In experiments on NaBr (Fm-3m), the band gap is 7.1 eV. With r²SCAN, we obtain for rock-salt sodium bromide (space group Fm-3m) a computed band gap of 5.0 eV.
With PBEsol, we obtain for Hf3ZrSe8 (space group Amm2) (-1.5% biaxial strain in the (001) plane) an energy difference ΔE with respect to the unstrained lattice of 6.835 meV/atom and an average in-plane normal stress (+ tensile, − compressive) of -3.195 GPa.
With r²SCAN, we obtain for GeSc2Te4 (space group I-4m2) (remark: doubtful) a direction-averaged hole mass mh (harmonic mean) of 0.424 m0.
With revPBE, we obtain for AgIn2Au (space group Cmmm) a mean density of states in a window of roughly ±0.2 eV centred on EF of 0.282 states/eV per atom and a mean carrier speed at the Fermi energy of 10.50 10⁵ m/s.
Calculations on Zr3Si3N8 (space group R3) (-0.8% uniaxial strain along [0001]) with HSE06@PBE yield a computed smallest valence-to-conduction band gap at the same k-point of 3.792 eV.
Calculations on Ba2Sn2O5S (space group Pmmm) with PBE yield an E_f of -1.8 eV atom⁻¹.
With r²SCAN, we obtain for hexagonal-diamond germanium (space group P6_3/mmc) (+1.2% biaxial strain in the (10-10) plane) a lowest zone-centre optic mode frequency (negative when imaginary) of 59.28 cm^-1.
With LDA, we obtain for a 2D form of SnTiS2Se2 (on the lattice of SnGeS2Se2) a mean density of states in a window of roughly ±0.2 eV centred on EF of 0.261 states/eV per atom.
Calculations on Li2FeCoO4 (space group P2/m) with PBEsol yield a density of 4.781 g/cm³, an average nearest-neighbour interatomic distance of 1.977 angstrom, a unit-cell edge length a of 4.927 angstrom, a length of lattice vector b of 2.854 angstrom, a c lattice constant of 5.040 angstrom and a β (conventional cell) of 109.2 °.
With LAK, we obtain for In5Cl9 (space group R-3c) (-2.4% biaxial strain in the (0001) plane) (remark: doubtful) a direction-averaged hole mass mh (harmonic mean) of 2.243 m0.
Calculations on Fe6Co5Ni (space group Pmmm) with r²SCAN (remark: doubtful: it includes the strain energy of another functional's geometry) yield an E_f of -0.2 eV atom⁻¹.
In the lab, AgZn (Pm-3m) shows a C11 of 101.9 GPa (ultrasonic pulse-echo data of Matsuo 1980) and a C44 of 54.8 GPa (ultrasonic pulse-echo data of Matsuo 1980). Calculations on beta′-AgZn with r²SCAN yield a mean density of states in a window of roughly ±0.2 eV centred on EF of 0.234 states/eV per atom, a VRH shear modulus G of 28.10 GPa, a modulus of elasticity (Hill average) of 77.67 GPa, an elastic constant C11 of 119.6 GPa, an elastic constant C12 of 105.1 GPa and an elastic constant C44 of 63.07 GPa.
With MACE-MPA-0+D3(BJ) (machine-learned potential), we obtain for InGa4P3As2 (space group R3m) (-2% biaxial strain in the (10-10) plane) an average volume per atom of 22 Å³ per atom.
With PBEsol, we obtain for SmBCO (Sm-123) a distance from barium to the furthest atom in its first coordination sphere of 2.965 angstrom.
With PBEsol, we obtain for GaAlNP (space group P3m1) (-1% uniaxial strain along [11-20]) an energy difference ΔE with respect to the unstrained lattice of 0.672 meV/atom and a uniaxial stress σ (positive in tension) of -1.250 GPa.
Calculations on B4SbP3 (space group P-43m) (+3% biaxial strain in the (110) plane) with GFN1-xTB (tight binding) yield an average volume per atom of 14 Å³ per atom.